With PET-MAD-S 1.6 (machine-learned potential), we obtain for GaAl4InP3Sb3 (Pm) a GH of 33.95 GPa, a VRH-averaged elastic modulus E of 85.93 GPa, a highest Γ-point phonon frequency of the simulation cell of 421.0 1/cm, an energy of mixing ΔE_mix (reference states: GaAl5P3Sb3 and GaIn5P3Sb3, both in space group Pmm2) of 7.345 meV per atom, a Hill-averaged Poisson ratio of 0.266 and a calculated Vickers hardness (empirical relation) of 5.126 GPa.
With EAM (force field), we obtain for Au2Ag3 (Immm) a GH of 34.30 GPa, a VRH-averaged elastic modulus E of 94.32 GPa, a Hill-averaged Poisson ratio of 0.375, a polycrystalline longitudinal sound velocity of 3.475 km/s, a speed of sound (shear waves, polycrystal) of 1.554 km/s and a Debye temperature ΘD from the average sound velocity of 203.9 K.
With EAM (force field), we obtain for Pt2Cu13 (P-1) a GH of 55.91 GPa, a VRH-averaged elastic modulus E of 147.6 GPa, a Hill-averaged Poisson ratio of 0.320, a polycrystalline longitudinal sound velocity of 4.284 km/s, a speed of sound (shear waves, polycrystal) of 2.204 km/s and a Debye temperature ΘD from the average sound velocity of 323.7 K.
With rVV10, we obtain for CuAsF5 (C2/c) (remark: not the ground state) a GH of 14.69 GPa, a VRH-averaged elastic modulus E of 37.51 GPa, a highest spin moment of any atom of 0.730 μB and a Hill-averaged Poisson ratio of 0.277.
With MACE-MPA-0 (machine-learned potential), we obtain for Fe2RuIr8 (C2/m) (remark: not the ground state) a GH of 197.9 GPa, a VRH-averaged elastic modulus E of 499.2 GPa, a highest Γ-point phonon frequency of the simulation cell of 196.9 1/cm, an energy of mixing ΔE_mix (reference states: Fe3Ir8 and Ru3Ir8, both in space group C2/m) of 1.124 meV per atom, a Hill-averaged Poisson ratio of 0.262 and a polycrystalline longitudinal sound velocity of 5.702 km/s.
With r2SCAN, we obtain for Ca4FeMn2C5 (C2/m) (remark: doubtful) a GH of 31.07 GPa, a VRH-averaged elastic modulus E of 80.71 GPa, a Hill-averaged Poisson ratio of 0.299, a polycrystalline longitudinal sound velocity of 5.849 km/s, a speed of sound (shear waves, polycrystal) of 3.133 km/s and a Debye temperature ΘD from the average sound velocity of 406.1 K.
With PET-MAD-S 1.6 (machine-learned potential), we obtain for Hg4PoTe3 (Pm-3m) a GH of 18.38 GPa, a VRH-averaged elastic modulus E of 49.24 GPa, a highest Γ-point phonon frequency of the simulation cell of 122.4 1/cm, an energy of mixing ΔE_mix (reference states: HgPo and HgTe, both in space group Fm-3m) of 2.013 meV per atom, a Hill-averaged Poisson ratio of 0.339 and a polycrystalline longitudinal sound velocity of 2.745 km/s.
Calculations on AgAlSiTe4 (I-4) with HSE06 yield a GH of 18.07 GPa, a VRH-averaged elastic modulus E of 44.66 GPa, a single-crystal elastic constant C11 of 43.07 GPa, a single-crystal elastic constant C12 of 16.25 GPa, a single-crystal elastic constant C13 of 22.74 GPa and a single-crystal elastic constant C33 of 44.99 GPa.
Calculations on CdHg2Te3 (Cmc21) with r2SCAN yield a GH of 13.30 GPa, a VRH-averaged elastic modulus E of 35.90 GPa, an energy of mixing ΔE_mix (reference states: CdTe and HgTe, both in space group P63mc) of 4.327 meV per atom, a Hill-averaged Poisson ratio of 0.349, a polycrystalline longitudinal sound velocity of 2.866 km/s and a speed of sound (shear waves, polycrystal) of 1.380 km/s.
With PBEsol, we obtain for Ba2CrNbO6 (Fm-3m) (remark: not the ground state) a GH of 107.1 GPa, a VRH-averaged elastic modulus E of 266.7 GPa, a single-crystal elastic constant C11 of 317.7 GPa, a single-crystal elastic constant C12 of 102.3 GPa, a single-crystal elastic constant C44 of 106.7 GPa and a highest spin moment of any atom of 2.627 μB.
With PET-OMat-S (machine-learned potential), we obtain for TiMnRhGe (F-43m) a GH of 103.1 GPa, a VRH-averaged elastic modulus E of 262.1 GPa, a single-crystal elastic constant C11 of 339.1 GPa, a single-crystal elastic constant C12 of 116.8 GPa, a single-crystal elastic constant C44 of 98.07 GPa and a Hill-averaged Poisson ratio of 0.271.
Calculations on Cs2MgSi (Cmcm) with BEEF-vdW yield a GH of 4.41 GPa, a VRH-averaged elastic modulus E of 11.62 GPa, a Hill-averaged Poisson ratio of 0.318, a polycrystalline longitudinal sound velocity of 2.349 km/s, a speed of sound (shear waves, polycrystal) of 1.214 km/s and a Debye temperature ΘD from the average sound velocity of 114.5 K.
Calculations on Ba4Sn3Ge9 (Cm) with MACE-MPA-0 (machine-learned potential) yield a GH of 18.80 GPa, a VRH-averaged elastic modulus E of 48.94 GPa, a highest Γ-point phonon frequency of the simulation cell of 177.8 1/cm, an energy of mixing ΔE_mix (reference states: BaGe3 and BaSn3, both in space group I4/mmm) of -3.622 meV per atom, a Hill-averaged Poisson ratio of 0.302 and a polycrystalline longitudinal sound velocity of 3.327 km/s.
With MACE-MPA-0 (machine-learned potential), we obtain for HfTi5Zr2O2 (I4/mmm) a GH of 45.53 GPa, a VRH-averaged elastic modulus E of 121.8 GPa, a highest Γ-point phonon frequency of the simulation cell of 412.4 1/cm, an energy of mixing ΔE_mix (reference states: Hf3ZrO and Ti3ZrO, both in space group Pm-3m) of 10.78 meV per atom, a Hill-averaged Poisson ratio of 0.338 and a polycrystalline longitudinal sound velocity of 5.288 km/s.
With PET-OMAD-S (machine-learned potential), we obtain for Ta2NbVO10 (Pm) a GH of 24.54 GPa, a VRH-averaged elastic modulus E of 65.13 GPa, a highest Γ-point phonon frequency of the simulation cell of 969.6 1/cm, a Hill-averaged Poisson ratio of 0.327, a polycrystalline longitudinal sound velocity of 4.525 km/s and a speed of sound (shear waves, polycrystal) of 2.295 km/s.
Calculations on CdSiPAs (I2_12_12_1) with HSE06 yield a GH of 39.36 GPa, a VRH-averaged elastic modulus E of 100.8 GPa, a Hill-averaged Poisson ratio of 0.280, a polycrystalline longitudinal sound velocity of 5.322 km/s, a speed of sound (shear waves, polycrystal) of 2.943 km/s and a Debye temperature ΘD from the average sound velocity of 345.8 K.
Calculations on RhSn4 (Ccce) with PET-OMAD-S (machine-learned potential) yield a GH of 29.01 GPa, a VRH-averaged elastic modulus E of 76.66 GPa, a Hill-averaged Poisson ratio of 0.321, a polycrystalline longitudinal sound velocity of 3.605 km/s, a speed of sound (shear waves, polycrystal) of 1.849 km/s and a Debye temperature ΘD from the average sound velocity of 218.1 K. In the lab, RhSn4 (P3121) shows a Debye temperature of 270 K (single crystal, calorimetric, low-temperature specific heat).
Calculations on GeC3 (P-4m2) with GFN1-xTB (tight binding) yield a GH of 201.1 GPa, a VRH-averaged elastic modulus E of 490.5 GPa, a Hill-averaged Poisson ratio of 0.220, a polycrystalline longitudinal sound velocity of 10.34 km/s, a speed of sound (shear waves, polycrystal) of 6.200 km/s and a Debye temperature ΘD from the average sound velocity of 995.9 K.
Calculations on Ag2NiGaF8 (Cmmm) with SevenNet-0 (machine-learned potential) yield a GH of 10.10 GPa, a VRH-averaged elastic modulus E of 28.68 GPa, a Hill-averaged Poisson ratio of 0.420, a polycrystalline longitudinal sound velocity of 3.882 km/s, a speed of sound (shear waves, polycrystal) of 1.440 km/s and a Debye temperature ΘD from the average sound velocity of 201.4 K.
With MACE-MPA-0 (machine-learned potential), we obtain for YScO4 (Cm) a GH of 59.47 GPa, a VRH-averaged elastic modulus E of 159.2 GPa and a Hill-averaged Poisson ratio of 0.338.
With MACE-MPA-0 (machine-learned potential), we obtain for KRbSn2SO2 (C2/m) a GH of 10.95 GPa, a VRH-averaged elastic modulus E of 28.09 GPa, a highest Γ-point phonon frequency of the simulation cell of 542.8 1/cm, a Hill-averaged Poisson ratio of 0.282, a polycrystalline longitudinal sound velocity of 3.124 km/s and a speed of sound (shear waves, polycrystal) of 1.721 km/s.
With PBEsol, we obtain for Cu2TlAlS4 (I-4) a GH of 27.48 GPa, a VRH-averaged elastic modulus E of 73.63 GPa, a single-crystal elastic constant C11 of 99.61 GPa, a single-crystal elastic constant C12 of 64.79 GPa, a single-crystal elastic constant C13 of 65.70 GPa and a single-crystal elastic constant C33 of 97.87 GPa.
Calculations on SrPdF6 (R-3m) with PBEsol yield a GH of 19.27 GPa, a VRH-averaged elastic modulus E of 52.14 GPa, a single-crystal elastic constant C11 of 68.15 GPa, a single-crystal elastic constant C12 of 50.37 GPa and a single-crystal elastic constant C13 of 42.45 GPa.
Calculations on Mn4ZnGaC2 (P-6m2) with r2SCAN (remark: doubtful) yield a GH of 98.97 GPa, a VRH-averaged elastic modulus E of 240.8 GPa, a single-crystal elastic constant C11 of 270.0 GPa, a single-crystal elastic constant C12 of 62.50 GPa, a single-crystal elastic constant C13 of 84.54 GPa and a single-crystal elastic constant C33 of 273.2 GPa.
With PET-MAD-S 1.6+D3(BJ) (machine-learned potential), we obtain for In3SeF7 (P3m1) a GH of 7.82 GPa, a VRH-averaged elastic modulus E of 20.70 GPa, a single-crystal elastic constant C11 of 74.97 GPa, a single-crystal elastic constant C12 of 27.84 GPa, a single-crystal elastic constant C13 of 3.03 GPa and a single-crystal elastic constant C33 of 15.83 GPa.
Calculations on Ti10PdPt (C2/m) with PET-OMAD-S (machine-learned potential) yield a GH of 23.35 GPa, a VRH-averaged elastic modulus E of 65.69 GPa, a highest Γ-point phonon frequency of the simulation cell of 271.2 1/cm, a Hill-averaged Poisson ratio of 0.407, a polycrystalline longitudinal sound velocity of 4.684 km/s and a speed of sound (shear waves, polycrystal) of 1.856 km/s.
With PET-OMat-S (machine-learned potential), we obtain for Zr4Sn (Imma) a GH of 31.35 GPa, a VRH-averaged elastic modulus E of 84.54 GPa and a Hill-averaged Poisson ratio of 0.348.
Calculations on CoGa2 (Cmcm) with PET-OMat-S (machine-learned potential) yield a GH of 55.23 GPa, a VRH-averaged elastic modulus E of 144.4 GPa, a Hill-averaged Poisson ratio of 0.307, a polycrystalline longitudinal sound velocity of 5.034 km/s, a speed of sound (shear waves, polycrystal) of 2.655 km/s and a Debye temperature ΘD from the average sound velocity of 366.6 K.
Calculations on FeCo3Ni3 (R3m) with MEAM (force field) yield a GH of 86.03 GPa, a VRH-averaged elastic modulus E of 227.5 GPa, a single-crystal elastic constant C11 of 337.2 GPa, a single-crystal elastic constant C12 of 147.7 GPa, a single-crystal elastic constant C13 of 147.4 GPa and a single-crystal elastic constant C33 of 358.9 GPa.
With r2SCAN, we obtain for Rb2Na2Mg3CdBi4 (Fmm2) a GH of 9.95 GPa, a VRH-averaged elastic modulus E of 25.05 GPa, an energy of mixing ΔE_mix (reference states: RbNaMg2Bi2 and RbNaCd2Bi2, both in space group P4mm) of -3.239 meV per atom, a Hill-averaged Poisson ratio of 0.259, a polycrystalline longitudinal sound velocity of 2.462 km/s and a speed of sound (shear waves, polycrystal) of 1.404 km/s.
Calculations on AgCu7 (P4/mmm) with PET-OMat-S (machine-learned potential) yield a GH of 40.46 GPa, a VRH-averaged elastic modulus E of 110.2 GPa, a single-crystal elastic constant C11 of 191.8 GPa, a single-crystal elastic constant C12 of 85.10 GPa, a single-crystal elastic constant C13 of 122.5 GPa and a single-crystal elastic constant C33 of 148.6 GPa.
With PET-OMat-S (machine-learned potential), we obtain for Y3Pd2Ga3Ge (P-62m) a GH of 31.22 GPa, a VRH-averaged elastic modulus E of 82.73 GPa, a single-crystal elastic constant C11 of 123.9 GPa, a single-crystal elastic constant C12 of 50.15 GPa, a single-crystal elastic constant C13 of 64.84 GPa and a single-crystal elastic constant C33 of 101.5 GPa.